First-principles data

Sr2Fe4Cr2O11 (#5) by r2SCAN+U => volume per atom 13 Å³/atom
Cs3NiO2(O2)2 (#2) by r2SCAN+U => volume per atom 23 Å³/atom
KNbAs2 (I-42d) by PBE => volume per atom 35 Å³/atom
Cd4SnBi4 (I-4) by r2SCAN => volume per atom 43 Å³/atom
CeMoN3 (#167) by r2SCAN => volume per atom 12 Å³/atom
Zr5Sn3 (P63/mcm) by r2SCAN => volume per atom 23 Å³/atom
SrZnSi2N4 (#4) by r2SCAN => volume per atom 12 Å³/atom
orthorhombic neodymium ferrite by HSE06 => volume per atom 12 Å³/atom; vs measured: volume 11.82 Å³/atom (293 K, diffraction)
ZrNb3 (#65) by r2SCAN => volume per atom 19 Å³/atom
GeAs2 (Pbam) by r2SCAN+rVV10 => volume per atom 24 Å³/atom
Zr2Cu3Al3 (#229) by r2SCAN => volume per atom 16 Å³/atom
AcSn2Br7 (#4) by r2SCAN+rVV10 => volume per atom 32 Å³/atom
NaGaSe2 (#33), non-spin-polarized by PBE => volume per atom 28 Å³/atom
Ca2Ir3Al (P63/mmc) by r2SCAN => volume per atom 18 Å³/atom
LiPr2RuO6 (#14) by r2SCAN => volume per atom 12 Å³/atom
Sr2CrZrO6 (Fm-3m) by r2SCAN+U => volume per atom 13 Å³/atom
Sr3Y2Si3O12 (#230) by r2SCAN => volume per atom 13 Å³/atom
Li5Ni3N3 (#189) by r2SCAN => volume per atom 11 Å³/atom
Mn4NI5 (#82) by r2SCAN+U => volume per atom 34 Å³/atom
ScCrSi2S6 (#13) by PBE => volume per atom 23 Å³/atom
cubic potassium hexabromostannate(IV) by vdW-DF3-opt2 => volume per atom 32 Å³/atom
MnCo4GaAl4 (#166) by r2SCAN => volume per atom 12 Å³/atom
Ra2AcNbO6 (C2/m) by HSE06 => volume per atom 17 Å³/atom
Y4Ni4Si7 (#63) by r2SCAN => volume per atom 17 Å³/atom
iron monoxide (#15) by HSE06 => volume per atom 10 Å³/atom; vs measured: FeO (R-3m): volume 10.04 Å³/atom (12 K, diffraction)
caesium aluminate (#227) by PBE => volume per atom 17 Å³/atom; vs measured: volume 16.60 Å³/atom (diffraction)
KScBr4 (#15) by r2SCAN => volume per atom 35 Å³/atom
Fe6Ge2P (#189) by PBE => volume per atom 12 Å³/atom
YSc3Rh (#57) by PBE => volume per atom 24 Å³/atom
strontium ferrate(VI) (#88) by r2SCAN+U => volume per atom 14 Å³/atom
Mn3GeN4 (#121) by r2SCAN => volume per atom 11 Å³/atom
Pd2IrSb (#216) by r2SCAN => volume per atom 16 Å³/atom